With r²SCAN, we obtain for EuBaLi2F6 (Fm-3m) a cell volume per atom of 11.9 Å^3/atom.
With r²SCAN+D3, we obtain for Ca(ClO4)2·4H2O (P-1) a cell volume per atom of 10.3 Å^3/atom.
With r²SCAN, we obtain for Ni2Y9As5Se4 (R-3m) a cell volume per atom of 22.4 Å^3/atom.
With GGA-PBE, we obtain for LaIrB (P4/nmm) (no spin) a cell volume per atom of 20.4 Å^3/atom.
Calculations on ZrNa2Cs3As3 (C2/m) with GGA-PBE yield a cell volume per atom of 35.3 Å^3/atom.
Calculations on cubic In2CdS4 with r²SCAN yield a cell volume per atom of 23.2 Å^3/atom. In experiments on it, the volume is 22.48 Å³/atom (diffraction).
With r²SCAN+rVV10, we obtain for Bi2GaNaRb2 (Ibam) a cell volume per atom of 36.0 Å^3/atom.
With r²SCAN+D4, we obtain for HP2O2F3 (P1) a cell volume per atom of 14.0 Å^3/atom.
With r²SCAN+rVV10, we obtain for RbSrBr3 (Cmcm) a cell volume per atom of 36.0 Å^3/atom.
With r²SCAN+rVV10, we obtain for Cu2Ca2Li3As3 (P63/mmc) a cell volume per atom of 17.7 Å^3/atom.
With r²SCAN, we obtain for Tl2CoI4 (I-42m) a cell volume per atom of 39.4 Å^3/atom.
With r²SCAN, we obtain for Sr3YCo2O8 (Amm2) a cell volume per atom of 12.5 Å^3/atom.
Calculations on GdNaRb2Cl6 (P21/c) with r²SCAN+rVV10 yield a cell volume per atom of 29.2 Å^3/atom.
With r²SCAN, we obtain for AlIrSc (Pnma) a cell volume per atom of 17.0 Å^3/atom.
Calculations on Mo2CoB2 (Immm) with r²SCAN yield a cell volume per atom of 10.1 Å^3/atom.
Calculations on Rb2AgSe2 (I4/mmm) with r²SCAN+rVV10 yield a cell volume per atom of 31.2 Å^3/atom.
With PBE+U, we obtain for FeBaO3 (R3m) a cell volume per atom of 13.5 Å^3/atom. When FeBaO3 (R3m) is measured, the volume is 13.08 Å³/atom (293 K, diffraction).
Calculations on BaRa2PoO6 (C2/m) with HSE yield a cell volume per atom of 18.5 Å^3/atom.
With r²SCAN+rVV10, we obtain for LiIrS2 (Pnma) a cell volume per atom of 14.9 Å^3/atom.
With r²SCAN+rVV10, we obtain for ordered In0.5Al0.5P (P-4m2) a cell volume per atom of 22.8 Å^3/atom.
With HSE, we obtain for LuAuO2 (P63/mmc) a cell volume per atom of 15.8 Å^3/atom.
With r²SCAN, we obtain for MnLi3Sb2 (Ibam) a cell volume per atom of 21.1 Å^3/atom.
With r²SCAN, we obtain for Sr2CrNbO6 (I4/m) a cell volume per atom of 12.2 Å^3/atom.
With r²SCAN, we obtain for K3CuO2 (I4/mmm) a cell volume per atom of 21.1 Å^3/atom.